Simulation summary

Crystal & Symmetry & Functional & Atomic volume [Å3/atom] & expt. \\
\hline
Ni$_{3}$Al$_{2}$O$_{8}$ (nickel aluminum oxide) & C2/m & r²SCAN & 9.1 & - \\
TeO$_{3}$ & Fd-3m & r²SCAN & 15.6 & TeO3 (R-3c): volume 11.35 Å³/atom (diffraction) \\
YZr$_{5}$O$_{9}$Se$_{2}$F & Pmm2 & r²SCAN & 13.5 & - \\
Mn2GaGe & P4/mmm & r²SCAN & 14.8 & - \\
Mo$_{4}$MnFe$_{3}$Si$_{4}$ (molybdenum manganese iron silicide) & Pm & r²SCAN & 13.1 & - \\
YInMo$_{3}$O$_{8}$ (yttrium indium molybdenum oxide) & R-3m & r2SCAN+rVV10 & 13.5 & - \\
Sc$_{2}$Si$_{5}$Sb$_{3}$ & P-1 & r2SCAN+rVV10 & 23.9 & - \\
Fe$_{4}$AlGeO$_{8}$ & P2$_{1}$3 & r²SCAN & 10.3 & - \\
Mo$_{2}$S$_{5}$ (molybdenum sulfide) & P1 & r²SCAN & 21.0 & - \\
LuVSi (lutetium vanadium silicide) & P-62m & r²SCAN & 18.4 & - \\
LaF (lanthanum fluoride) & C2 & r²SCAN & 21.7 & - \\
Ni$_{2}$BeSi$_{2}$ (nickel beryllium silicide) & P3m1 & r²SCAN & 11.3 & - \\